At the HSE06 level, AgS2Sc [I-42d] shows a highest zone-center phonon frequency of the computed cell of 351.8 cm-1.
At the HSE06 level, copper germanium selenide [Cmc21] shows an average electron effective mass of 0.09 m_0.
At the HISS level, ordered PbS0.2Se0.8 [R3m] (in the Hg5SSe4 lattice) shows a calculated minimum direct band gap of 0.708 eV.
Measurements on NaYO2 (C2/c) find a volume of 13.62 Å³/atom (diffraction). At the vdW-DF-cx level, sodium yttrium oxide [P63/mmc] shows a cell volume per atom of 14.1 Å³/atom.
At the GW (G0W0@r2SCAN) level, PRhSe [P213] shows a calculated energy gap of 1.83 eV.
As measured, AsRhTi (Pnma) has a volume of 14.88 Å³/atom (diffraction). According to r2SCAN, AsRhTi [F-43m] has a cell volume per atom of 16.7 Å³/atom.
According to r2SCAN+D3(BJ), ordered Hf0.5Zr0.5S2 [P-3m1] (biaxially strained by +0.75% in the (0001) plane) has a unit-cell edge length a of 3.672 angstrom, a unit-cell edge length c of 11.66 angstrom, a theoretical density of 4.853 g/cm³, a nearest-neighbor distance averaged over all atoms of 2.554 angstrom, a distance from sulfur to the closest atom in its first coordination shell of 2.546 angstrom and a distance from sulfur to the furthest atom in its first coordination sphere of 2.563 angstrom.
According to HSE06, CsF7LuY [Amm2] has a calculated minimum direct band gap of 8.877 eV.
According to r2SCAN, Mg2Bi2O7 [C2/m] has a formation energy from the elements of -1.49 eV atom⁻¹.
According to r2SCAN, Ca2F2Na2SeTe [P4mm] has a frequency of the lowest Γ-point optical mode (negative values denote imaginary frequencies) of 58.87 cm-1, an average electronic part of the relative permittivity of 4.233, a long-wavelength refractive index n_∞ averaged over polarisation directions of 2.058 and a birefringence Δn (n_e − n_o) of -0.145.
According to SCAN+rVV10, Al2InP2Sb [Imm2] has a formation energy from the elements of -0.41 eV atom⁻¹.
According to PBEsol, BiO5Ta [P4/n] has a hole conductivity effective mass (directional harmonic mean) of 1.821 m_0.
At the HSE06 level, CaAgPO4 [I-4] shows a calculated minimum direct band gap of 4.595 eV.
At the HSE06 level, Cs4PbSb4Sn [I222] shows an avg. distance from Pb to its 4 NNs of 2.920 angstrom.
At the SevenNet-l3i5 (machine-learned potential) level, ordered In0.4Ga0.2Al0.4N [I-4m2] shows a G_Hill of 75.32 GPa, a Young's modulus (Voigt–Reuss–Hill average) of 194.7 GPa, a single-crystal elastic constant C11 of 289.7 GPa, a single-crystal elastic constant C12 of 54.08 GPa, a single-crystal elastic constant C13 of 128.6 GPa and a single-crystal elastic constant C33 of 205.8 GPa.
At the HSE06 level, RbLiSO4 [F-43m] shows a calculated minimum direct band gap of 6.758 eV.